Computed values

Q: What does PBEsol give for C substituting for N (site 1 of 3) in Ga5AlN6 (P31m) (16.7% C)?
A: The a-axis lattice constant is 5.505 Å, the c is 5.222 Å, the average bond length at the dopant site (4 nearest neighbors) is 1.961 Å and the change in cell volume per atom is 1.901 %.

Task: estimate the CHGNet 0.3.0 (machine-learned potential) result for a t-HfO2(100) slab (t_film = 8.9 Å).
Answer: surface energy γ 1.16 J m-2

Task: estimate the PBEsol result for an Al substitutional on Zn in orthorhombic MgO4SiZn (I2_12_12_1) (1 out of 4).
Answer: a-axis lattice constant 6.530 Å, lattice parameter b 6.837 Å, c 7.145 Å, average bond length at the dopant site (4 nearest neighbors) 1.794 Å and change in cell volume per atom 0.528 %

Q: What does PET-OMat-S (machine-learned potential) give for a Ge substitutional on As (site 3 of 4) in orthorhombic Al5As6Ga (Pmm2) (1 out of 24)?
A: The ΔE_sub is 1.27 eV.

Q: What does LDA give for a Sn substitutional on N in cubic AsIn4N3 (P-43m) (1 out of 12)?
A: The calculated E_LUMO − E_HOMO is 0.000 eV.

Q: What does rSCAN give for a rock-salt ClLi(110) slab (t_film = 16.1 Å)?
A: The ionization energy is 7.06 eV.

Q: What does PBE give for an orthorhombic Si2TiZr(100) slab (Pmn2_1) (t_film = 5.6 Å)?
A: The electron work function is 3.87 eV.

Q: What does PBE give for neutral antisite Cu on the Al sublattice in trigonal AlCu2GaO4 (P-3m1) (32-site supercell)?
A: The mean outward NN displacement Δr around the defect is 0.093 Å and the largest host-atom relaxation distance is 0.095 Å.

Q: What does PBEsol give for HfNbTi2O8 (P422)?
A: The enthalpy of formation is -3.07 eV atom⁻¹.

Q: What does r2SCAN give for a Ge substitutional on Ga in monoclinic Al3GaO6 (Cm) (1 out of 4)?
A: The total magnetic moment per cell is 1 μB and the largest atomic spin magnetic moment is 0.210 μB.

Q: What does AM05 give for neutral interstitial Cu in rhombohedral LiS2Y (R-3m) (28-site supercell, all Δμ = 0 relative to the elemental phases) (remark: doubtful: it includes the strain energy of another functional's geometry)?
A: The formation enthalpy is 1.41 eV.

Task: estimate the WC result for an orthorhombic InS(010) slab (Pnnm) (t_film = 10.7 Å).
Answer: calculated band-gap energy 0.00 eV
In the lab, bulk InS (β, orthorhombic, Pnnm) shows a band gap of 2.07 eV (indirect).

Q: What does PBE+D4 give for the (110) surface of zinc-blende GaP (F-43m) (9.6 Å film)?
A: The ionization energy is 5.32 eV.
In the lab, the (110) surface of GaP (F-43m) shows an ionisation energy of 6.01 eV ((110) face).

Q: What does PBE give for the (110) surface of GeSe2 (I-42d) (8.6 Å film)?
A: The ⟨dNN⟩ is 2.318 Å, the film thickness measured between the outermost atomic centers is 8.742 Å and the minimum atomic pair distance r_min is 2.178 Å.

Q: What does PBEsol give for a monoclinic AsGa2InP2(010) slab (Cm) (t_film = 4.0 Å)?
A: The surface energy γ is 0.59 J m-2.

Task: estimate the PBEsol result for tetragonal HfO6Sr2Zr (I4/m) (remark: doubtful).
Answer: harmonic average of the effective mass of holes over crystal directions 2.323 m0

Task: estimate the PBE result for GaAl5As2P4 (Pm).
Answer: harmonic average of the effective mass of holes over crystal directions 0.286 m0 and ΔE_mix vs. Pmm2 GaAl5As6 and Pmm2 GaAl5P6 5.537 meV atom⁻¹

Q: What does PBEsol give for CaCu5-type Co5Gd (remark: not the ground state)?
A: The enthalpy of formation is -0.06 eV atom⁻¹.

Task: estimate the r2SCAN+rVV10 result for a Ga substitutional on Si in tetragonal HfNi2Si2 (I4/mmm) (1 out of 10).
Answer: ΔE_sub 0.94 eV

Task: estimate the LDA result for Sn2Si7Ge (Cm) (remark: doubtful: it includes the strain energy of another functional's geometry).
Answer: ΔE_mix vs. C2/m SnGe4 and C2/m SnSi4 6.176 meV atom⁻¹

Task: estimate the r2SCAN+D3(BJ) result for an isolated sheet of rhombohedral CdCl2 (R-3m) (2L).
Answer: E_vac − E_CBM 3.87 eV

Task: estimate the rev-vdW-DF2 result for neutral interstitial Cu in trigonal Al2As2GaP (P3m1) (24-site supercell) (remark: doubtful).
Answer: total magnetic moment per cell 0.005 μB and largest atomic spin magnetic moment 0.000 μB

Q: What does PET-MAD-S 1.6 (machine-learned potential) give for monoclinic AlAs2In4Sb3 (Cm) (remark: without LO-TO splitting)?
A: The ω_max(Γ) is 331 cm-1.

Q: What does LDA give for an isolated sheet of beta-ClNZr (thickness 1 layer)?
A: The E_vac − E_CBM is 5.02 eV.

Task: estimate the LDA result for monoclinic AlAsGaP (Cm) (remark: doubtful: it includes the strain energy of another functional's geometry).
Answer: enthalpy of formation -0.41 eV atom⁻¹

Q: What does PBE0 give for the (010) surface of In3Ga2P3As2 (Imm2) (8.1 Å film)?
A: The calculated band-gap energy is 2.30 eV.

Task: estimate the PBEsol result for a hexagonal CTi2Zr(11-20) slab (P6_3/mmc) (t_film = 6.1 Å).
Answer: surface energy γ 2.49 J m-2

Q: What does PBE give for a Ba substitutional on Lu in trigonal F3Lu (P-3m1) (1 out of 9) (remark: doubtful)?
A: The total magnetic moment per cell is 0.001 μB and the largest atomic spin magnetic moment is 0.000 μB.

Task: estimate the PBE result for a cubic FNZr(110) slab (F-43m) (t_film = 9.1 Å).
Answer: E_vac − E_CBM 1.95 eV

Task: estimate the PBEsol result for cubic perovskite F3MgRb (Pm-3m).
Answer: average high-frequency dielectric constant 2.199, direction-averaged n(0) 1.483 and birefringence Δn (ne − no) 0.000

Q: What does SevenNet-l3i5 (machine-learned potential) give for a neutral vacancy on the Se sublattice in orthorhombic PdSe2 (24-atom cell, Se-rich growth conditions) (remark: doubtful: it includes the strain energy of another functional's geometry)?
A: The formation enthalpy is 0.45 eV.

Q: What does PBEsol give for the (10-10) surface of NbSiC2 (P63mc) (13.9 Å film)?
A: The DOS near EF (about ±0.2 eV) is 0.278 states/eV per atom.